SOGGA predicts that a (010)-oriented surface of Mg5Rh6Si (Cmmm) (19.3 Å film) has a work function φ of 4.15 eV.
PBEsol+D3 gives Te substituting for S (site 1 of 4) in SbS2 (C2/m) (12.5% Te) a calculated largest gap near EF of 0.819 eV and a calculated HOMO-LUMO energy gap ΔEHL of 0.819 eV.
PET-OMat-S (machine-learned potential) predicts that RuCo2NiPtAl5 (Amm2) has an E_form of -0.69 eV atom⁻¹.
vdW-DF-C09 predicts that NbW3S7Se (Cm) (remark: doubtful: it includes the strain energy of another functional's geometry) has an E_form of -1.09 eV atom⁻¹.
r2SCAN+SOC gives a copper substitutional on gold (site 1 of 2) in BaLaAu4 (I-4m2) (1 in 20) (remark: doubtful: it includes the strain energy of another functional's geometry) an energy of substitution of 0.77 eV.
PBEsol gives a tellurium substitutional on gallium in zincblende GaAs (1 in 27) (remark: doubtful) an energy of substitution of 2.93 eV.
HSE03 gives a two-dimensional structure of 2H-VSe2 (1 layer) a net magnetic moment μ of 0.33 μB/atom.
r2SCAN+D3(BJ) gives Sc substituting for V in WVS4 (P-3m1) (1 in 6) a near-Fermi-level density of states (DOS, window half-width ≈ 0.4 eV) of 0.174 states/eV per atom, a spin polarization P close to the Fermi level of 13.18 %, a net magnetic moment of the simulation cell (spin only) of 4.142 Bohr magnetons and a max. atomic spin moment ms of 0.982 Bohr magnetons.
PBEsol gives Pb2HgS3 (C2/m) a volume of 24.5 Å3/atom.
HSE06 predicts that an indium substitutional on gold (5-fold site) in La2PdAu3Ge4 (P4mm) (1 in 12) (remark: doubtful: it includes the strain energy of another functional's geometry) has an energy of substitution of 0.89 eV.
N12 predicts that MgZn4 (C2/m) has a near-Fermi-level density of states (DOS, window half-width ≈ 0.4 eV) of 0.308 states/eV per atom.
WC predicts that a (010)-oriented surface of Ti3Ge (Cmcm) (9.1 Å film) (remark: doubtful: it includes the strain energy of another functional's geometry) has a surface energy per unit area of 1.88 J/m^2.
r2SCAN gives the (101) surface of Li2O (P42/mnm) (12.4 Å film) a calculated E_gap of 3.32 eV. Measurements on bulk Li2O (Fm-3m) find a band gap of 8.0 eV (single crystal).
PBEsol gives the neutral tantalum vacancy in VTaCSi (P-3m1) (32-atom cell, from the pure elements) a formation energy of 2.96 eV.
HSE06 gives a neutral Ga vacancy in YRuGa (P-6m2) (36-atom cell, from the pure elements) (remark: doubtful: it includes the strain energy of another functional's geometry) a formation energy of 1.88 eV.
HSE06 predicts that neutral antisite gold on the gallium sublattice in Au6Cu2Ga (C2/m) (36-atom cell, from the pure elements) (remark: doubtful: it includes the strain energy of another functional's geometry) has a formation energy of 0.50 eV.
PBEsol predicts that Y2SnC (P63/mmc) has a bulk modulus B of 84 GPa.
MACE-MPA-0 (machine-learned potential) gives a (0001)-oriented surface of Cr3N2 (R-3c) (7.1 Å film) a surface energy per unit area of 2.06 J/m^2.
r2SCAN predicts that a (11-20)-oriented surface of HfTaGaC (P-3m1) (7.9 Å film) has a work function φ of 3.45 eV.
LDA predicts that a boron substitutional on carbon in ZnC (P-3m1) (1 in 18) has a near-Fermi-level density of states (DOS, window half-width ≈ 0.4 eV) of 0.144 states/eV per atom.
PBEsol predicts that Mn7P4 (P-6m2) has a volume of 11.4 Å3/atom.
HSE03 predicts that a (100)-oriented surface of Rb2PbO3 (Pnma) (9.1 Å film) has a calculated direct band gap of 1.511 eV.
r2SCAN predicts that a (101)-oriented surface of CaFeC (P4/nmm) (12.6 Å film) has a work function φ of 3.79 eV.
r2SCAN+D3(BJ) gives neutral hydrogen at an interstitial site in inverse perovskite Rb3AuO (40-atom cell, from the pure elements) (remark: doubtful) a formation energy of 0.91 eV.
HSE06 predicts that NbPtSi (Pnma) has a calculated E_gap of 0.00 eV.
HSE06 predicts that Cd4Si3GeP4As4 (P1) has a mixing energy relative to CdSiPAs and CdGePAs in the Cc structure of 0.911 meV per atom.
B1WC predicts that Be substituting for Sn in α-SnS (Pnma) (1 in 16) has a calculated largest gap near EF of 1.628 eV and a calculated HOMO-LUMO energy gap ΔEHL of 1.628 eV. When undoped SnS (orthorhombic (GeS-type, Pnma)) is measured, the band gap is 1.16 eV (single crystal, 20 K, x-polarised optical absorption).
r2SCAN predicts that a titanium substitutional on tantalum (site 2 of 2) in HfTaNbC3 (P4mm) (1 in 8) has a lattice constant a of 3.199 angstrom, a c of 13.54 angstrom, a ⟨dNN⟩ (dopant site, 6-fold coordination) of 2.240 angstrom and a ΔV/V (per-atom volumes) of -0.262 %.
PET-MAD-S 1.6 (machine-learned potential) predicts that the neutral magnesium vacancy (site 2 of 2) in Mg2YSi2 (P4/mmm) (30-atom cell, from the pure elements) has a formation energy of 0.66 eV.
HISS gives the (001) surface of Fe2CoPt3 (P2/m) (13.0 Å film) a calculated E_gap of 0.00 eV.
r2SCAN+SOC gives a (11-20)-oriented surface of MoN2 (P-6m2) (8.7 Å film) a surface energy per unit area of 3.26 J/m^2.
r2SCAN gives a (110)-oriented surface of Ti2RuNiSb2 (I-42d) (10.6 Å film) a calculated direct band gap of 0.229 eV.